DFT results

With DD-r²SCANH with spin-orbit coupling, we obtain for Sr3CaS4 (R-3m) a calculated band gap Eg of 4.2 eV. With r2SCAN, we obtain for TaMo2C2 (R-3m, no. 166) a calculated band gap Eg of 0.0 eV. Calculations on CaCO2(SO4) (C2/c, no. 15) with r2SCAN yield a calculated band gap Eg of 5.9 eV. With r2SCAN, we obtain for elpasolite Rb2NaYF6 (Fm-3m, no. 225) a calculated band gap Eg of 7.6 eV. Calculations on chalcopyrite BeGeN2 with DD-r²SCANH with spin-orbit coupling yield a calculated band gap Eg of 5.2 eV. In experiments on BeGeN2 (Pmc21), the band gap is 4.9 eV (powder, diffuse reflectance). Calculations on HgIBr (Cmc2_1, no. 36) with HSE06 yield a calculated band gap Eg of 2.9 eV. Experimentally, HgIBr (alloy, Cmc21) has a band gap of 2.7 eV (approximate absorption edge from UV-vis diffuse reflectance). Calculations on Re2O3 (R-3c, no. 167) with PBE yield a calculated band gap Eg of 0.0 eV. With HSE06, we obtain for Lu3Zn2P3S2 (R-3m, no. 166) a calculated band gap Eg of 0.7 eV. With PBE, we obtain for SrIr2B2 (I4/mmm, no. 139) a calculated band gap Eg of 0.0 eV. With HSE06, we obtain for Tl2PtI2Cl4 (I4/mmm, no. 139) a calculated band gap Eg of 1.2 eV. With r²SCAN+U, we obtain for CaMoO3 (P-1, no. 2) a calculated band gap Eg of 1.8 eV. Calculations on zinc-blende CdTe with HSE06 yield a calculated band gap Eg of 1.5 eV. Measurements on it find a band gap of 1.44 eV. Calculations on TlNO2 (Amm2, no. 38) with HSE06+D3 yield a calculated band gap Eg of 2.6 eV. Calculations on Na3TeO3F3 (R3, no. 146) with r²SCAN+rVV10 yield a calculated band gap Eg of 3.4 eV. Calculations on CoO (Cmc2_1, no. 36) with r²SCAN+U yield a calculated band gap Eg of 1.2 eV. Calculations on BaTeO3 (P21/m) with r²SCANh yield a calculated band gap Eg of 3.9 eV. Measurements on it find an optical gap of 3.8 eV (from a Tauc plot for direct transitions, at an unstated temperature, by diffuse reflectance, on a powder). With HSE06, we obtain for BaHCl (P4/nmm) a calculated band gap Eg of 4.5 eV. With r²SCAN+U, we obtain for Li3Fe2V3O8 (C2/m, no. 12) a calculated band gap Eg of 1.1 eV. Calculations on NaIrSe2 (Fd-3m, no. 227) with r2SCAN yield a calculated band gap Eg of 1.2 eV. Calculations on Sr2SeI2 (Pnma, no. 62) with HSE06 yield a calculated band gap Eg of 3.1 eV. With HSE06, we obtain for ZnMo3S4 (P1) a calculated band gap Eg of 1.6 eV. With r2SCAN, we obtain for W2Re2C3 (R-3m, no. 166) a calculated band gap Eg of 0.0 eV. Calculations on BiCdSe2I (C2/m, no. 12) with r²SCAN+rVV10 yield a calculated band gap Eg of 1.7 eV. Calculations on SrMgS2 (P6_3mc, no. 186) with HSE06 yield a calculated band gap Eg of 3.5 eV. With HSE06+D3, we obtain for ZrGeBr6 (R-3, no. 148) a calculated band gap Eg of 2.4 eV. With r²SCAN+U, we obtain for LaCeLu2O6 (Pmc2_1, no. 26) a calculated band gap Eg of 1.9 eV. With r²SCANh, we obtain for CaHgO2 (R-3m, no. 166) a calculated band gap Eg of 3.7 eV. With r²SCAN+rVV10, we obtain for IrTeI (Pnma, no. 62) a calculated band gap Eg of 0.9 eV. With HSE06, we obtain for HgHfN2 (R-3m) a calculated band gap Eg of 1.5 eV. With r²SCAN+rVV10, we obtain for CsYMnSe3 (Cmcm, no. 63) a calculated band gap Eg of 2.1 eV. With HSE06, we obtain for Li2HgSc2Te5 (R3m, no. 160) a calculated band gap Eg of 0.8 eV. With PBE, we obtain for LaGdFeGe2 (C2/m, no. 12) a calculated band gap Eg of 0.0 eV.